Calculated properties

PBEsol gives Cs2HgCl4 in P21 (-0.8% biaxial strain in the (010) plane) a V/N of 35.4 Å3/atom. In the lab, unstrained Cs2HgCl4 (Pnma) shows a volume of 35.14 Å³/atom (diffraction). HSE03 predicts that a sheet of SnPtTe4 (remark: doubtful: the gap is so narrow that the bands may be crossed or inverted) has a theoretical smallest direct gap of 0.733 eV. r2SCAN gives NaLaSn₂O₆ in I4̄2m, #121 an electron band mass of 0.33 m_e. MACE-MPA-0 (machine-learned potential) gives 2H-AgNiO₂ in P6₃/mmc, #194 a V/N of 11.9 Å3/atom. Experimentally, AgNiO2 (R-3m) has a volume of 11.45 Å³/atom (diffraction). PBEsol gives ScBi₂GaO₆ in R3̄, #148 (in the ScBi₂AlO₆ lattice) a low-frequency dielectric constant of 55.3. WC gives SnSi3 in P-4m2 a Hill shear modulus of 46.39 GPa, an E_Hill of 115.2 GPa, a C11 of 145.3 GPa, a C12 of 27.28 GPa, a C13 of 51.04 GPa and a C33 of 120.4 GPa. GLLB-SC predicts that Ti4PdPt3Si4 in P-43m has a directionally averaged hole effective mass (harmonic mean) of 0.765 m_e. bond-order (force field) gives Cd₂SeTe in P4̄m2, #115 a V/N of 30.6 Å3/atom. r2SCAN predicts that Cd₄HgSe₅ in P3m1, #156 (biaxially strained by -1.2% in the (0001) plane) has a theoretical bandgap of 0.34 eV. PBEsol predicts that Ga₄PAs₂Sb in Pm, #6 (biaxially strained by -0.5% in the (100) plane) has a lattice parameter along the a axis of 7.021 Å, a b of 4.023 Å, a c lattice constant of 6.981 Å, a theoretical density of 5.190 g/cm3, an avg. NN distance rNN of 2.428 Å and a distance from phosphorus to the closest atom in its first coordination shell of 2.356 Å. HSE06@PBE gives an ultrathin sheet of Al₈Te₂Se₅S an ionization potential (IP) of 6.04 eV. r²SCAN+D4 predicts that rocksalt GdBi ((111) in-plane biaxial strain of +1.6%, no out-of-plane cell relaxation) has a magnetic moment of 3.50 μB per atom. PBE gives Mn₂Co₃Ni₃ in P4̄m2, #115 (remark: doubtful: it includes the strain energy of another functional's geometry) an E_form of 0.03 eV per atom. r2SCAN predicts that B2 MgPd (remark: without LO-TO splitting) has a highest optical phonon frequency at Γ of 244 cm⁻¹. MACE-MPA-0 (machine-learned potential) predicts that AlSi2O6 in C222 has an E_form of -2.74 eV per atom. PBE gives CoMoSi₂ in P4/mmm, #123 a theoretical density of 6.975 g/cm3, an avg. NN distance rNN of 2.537 Å, a lattice parameter along the a axis of 4.104 Å, a c lattice constant of 2.984 Å and a ⟨dNN⟩ (Mo site, 12-fold coordination) of 2.658 Å.